DFT results

Q: What does GGA-PBEsol give for Ga4P3N (space group P-43m)?
A: The mass density is 4.552 g/cm³, the average nearest-neighbor distance is 2.154 Å, the lattice constant a is 5.202 Å, the mean P–neighbor distance (4 nearest neighbors) is 2.328 Å and the mean N–neighbor distance (4 nearest neighbors) is 2.049 Å.

Task: estimate the GGA-PBEsol result for GeSnSSe (space group R3m).
Answer: lattice constant a 3.981 Å and c 19.93 Å

Task: estimate the bond-order (force field) result for ordered Cd0.5Zn0.5Te (space group P3m1).
Answer: V/N 31 Å3/atom

Task: estimate the LDA result for zincblende cadmium(II) telluride(110) (t_film = 14.0 Å).
Answer: ionization energy 5.4 eV
As measured, the (110) surface of CdTe (F-43m) has an ionisation energy of 5.8 eV ((110) face).

Task: estimate the GGA-PBE result for m-hafnium(IV) oxide(001) (t_film = 10.5 Å).
Answer: ionization energy 7.2 eV

Q: What does GFN1-xTB (tight binding) give for zinc-blende GaP (space group F-43m)?
A: The V/N is 23 Å3/atom.
Experimentally, GaP (F-43m) has a volume of 20.24 Å³/atom (diffraction).

Q: What does LDA give for the (110) surface plane of orthorhombic tridymite (silicon(IV) oxide) (space group C2221) (t_film = 4.4 Å)?
A: The ionization energy is 8.7 eV.
Measurements on SiO2 (amorphous) find an ionisation energy of 9.4 eV.

Task: estimate the GGA-PBE result for the (010) surface of Ge5STe4 (space group Cm) (8.2 Å film).
Answer: ionization energy 4.6 eV

Task: estimate the PBE+D3 result for a neutral Cu interstitial in rhombohedral LaOF (space group R-3m) (24-atom cell, from the pure elements) (remark: doubtful: it includes the strain energy of another functional's geometry).
Answer: energy of formation 4.5 eV

Task: estimate the PBE+D3(BJ) result for the I_{Se} defect (next to 3 W) in TaWSe4 (space group P-6m2) (1 of 16 replaced).
Answer: electronic DOS in a window of about ±0.4 eV centered on the Fermi energy 0.341 states/eV per atom

Task: estimate the SCAN result for Ga substituting for Si in TaIrSi (space group Pnma) (12.5% Ga).
Answer: electronic DOS in a window of about ±0.4 eV centered on the Fermi energy 0.315 states/eV per atom

Task: estimate the PBE+D3 result for the In_{Si} defect (site 2 of 3) in GeSi5C5Sn (space group R3) (1 of 10 replaced) (remark: doubtful: it includes the strain energy of another functional's geometry).
Answer: substitution energy 3.4 eV